First-principles data

| crystal | symmetry | system | functional | remark | result | experiment |
|---|---|---|---|---|---|---|
| orthorhombic barium dioxide (BaO<sub>2</sub>) | Cmcm | - | DFT (PBEsol) | - | cell volume per atom 20 Å^3/atom | BaO2 (I4/mmm): volume 16.33 Å³/atom (diffraction) |
| orthorhombic molybdenum (Mo) | Fddd | - | DFT (LDA) | - | D(E) averaged from about 0.2 eV below to about 0.2 eV above E<sub>F</sub> 0.754 states/eV per atom; average Fermi velocity 5.053 10⁵ m/s | - |
| orthorhombic RuIr<sub>5</sub> | Cmmm | +3% biaxial (001) strain at constant perpendicular cell length | WC | - | D(E) averaged from about 0.2 eV below to about 0.2 eV above E<sub>F</sub> 0.971 states/eV per atom | - |
| orthorhombic KRbGeAs<sub>2</sub> | Ima2 | - | evGW0@r²SCAN | - | calculated band gap E<sub>g</sub> 2.0 eV | - |
| orthorhombic Lu<sub>2</sub>MnCo<sub>2</sub> | Immm | - | MACE-MPA-0 (machine-learned potential) | - | cell volume per atom 17 Å^3/atom | - |
| AgAlS2 | P3m1 | -2.4% biaxial strain in the (11-20) plane | hybrid DFT (HSE06) | - | lattice strain perpendicular to the (11-20) planes 2.098 % | - |
| monoclinic Y<sub>4</sub>HfZrZn<sub>6</sub> | C2/m | - | WC | - | D(E) averaged from about 0.4 eV below to about 0.4 eV above E<sub>F</sub> 0.921 states/eV per atom | - |
| monoclinic nickel diphosphide | C2/c | -1.5% equibiaxial strain in (010) | DFT (r2SCAN) | - | softest optical mode frequency at q = 0 (negative if unstable) 118.8 cm-1; lattice thermal conductivity (κ<sub>xx</sub> + κ<sub>yy</sub> + κ<sub>zz</sub>)/3 at 300 K 44.59 W/(m·K); Tr(κ<sub>L</sub>)/3 at 300 K with zero isotopic mass variance 46.53 W/(m·K) | - |
| hexagonal WNi<sub>2</sub> | P6/mmm | - | MACE-MPA-0 (machine-learned potential) | - | G<sub>H</sub> 98.17 GPa; VRH-averaged elastic modulus E 262.5 GPa; C11 411.3 GPa; C12 209.3 GPa; C13 151.1 GPa; C33 578.9 GPa | - |
| hexagonal Lu<sub>4</sub>SnC<sub>2</sub>Sb | P-6m2 | - | WC | - | D(E) averaged from about 0.2 eV below to about 0.2 eV above E<sub>F</sub> 0.329 states/eV per atom | - |
| rhombohedral CdSiS<sub>3</sub> | R-3 | in the ZnSiS<sub>3</sub> lattice | evGW0@r²SCAN | - | calculated E<sub>g</sub>^dir 2.628 eV | - |
| Pb4SnSe2Te3 | R3m | -4.5% biaxial strain in the (0001) plane | hybrid DFT (HSE06) | - | E<sub>strain</sub> 30.91 meV atom⁻¹; average in-plane normal stress (+ tensile, − compressive) -3.367 GPa | - |
| Ba2MgS3 | P-3m1 | - | LMBJ | - | calculated E<sub>g</sub>^dir 3.484 eV | - |
| ZrCuSi2 | P4/nmm | - | DFT (r2SCAN) | - | softest optical mode frequency at q = 0 (negative if unstable) 142.3 cm-1 | - |
| hexagonal IrPd | P-6m2 | - | hybrid DFT (HSE06) | - | C13 223.5 GPa; C33 382.5 GPa; C44 25.82 GPa; Poisson's ratio ν<sub>H</sub> in the Hill approximation 0.412; polycrystalline longitudinal sound velocity 4.539 km s⁻¹; S-wave velocity of the polycrystalline material 1.755 km s⁻¹ | - |
| In2Bi2Se5 | P-3m1 | - | DFT (LDA) | without LO-TO splitting | ω<sub>max</sub>(Γ) 169 cm-1 | - |
| Mg2SSe | P-4m2 | +1% biaxial strain in the (100) plane | DFT (PBEsol) | - | softest optical mode frequency at q = 0 (negative if unstable) 96.61 cm-1; lattice thermal conductivity (κ<sub>xx</sub> + κ<sub>yy</sub> + κ<sub>zz</sub>)/3 at 300 K 15.58 W/(m·K); κ<sub>ph</sub>(300 K) perpendicular to the c axis 16.83 W/(m·K); κ<sub>L</sub>,c(300 K) 13.08 W/(m·K); Tr(κ<sub>L</sub>)/3 at 300 K with zero isotopic mass variance 16.50 W/(m·K) | - |
| beta-silyl rubidium | - | - | DFT (LDA) | - | hole effective mass m<sub>h</sub>* harmonically averaged over directions 1.875 m0; G<sub>H</sub> 8.91 GPa; VRH-averaged elastic modulus E 22.68 GPa; Poisson's ratio ν<sub>H</sub> in the Hill approximation 0.273; polycrystalline longitudinal sound velocity 3.418 km s⁻¹; S-wave velocity of the polycrystalline material 1.911 km s⁻¹ | - |
| rhombohedral SrMgInZn | R3m | - | WC | - | cell volume per atom 27 Å^3/atom | - |
| WRh7 | Fm-3m | - | GFN1-xTB (tight binding) | - | cell volume per atom 14 Å^3/atom | - |
| Zn2Cd4SeTe5 | P3m1 | - | DFT (r2SCAN) | without LO-TO splitting | ω<sub>max</sub>(Γ) 215 cm-1 | - |
| orthorhombic CsKPdCl<sub>4</sub> | Pmmm | - | TM | - | cell volume per atom 32 Å^3/atom | - |
| trigonal PbCdSTe | P3m1 | - | DFT (r2SCAN) | - | hole effective mass m<sub>h</sub>* harmonically averaged over directions 0.455 m0 | - |
| trigonal GaGeO<sub>3</sub> | P-31m | -1.2% strain applied along the [11-20] axis | DFT (LDA) | - | calculated band gap E<sub>g</sub> 2.6 eV | - |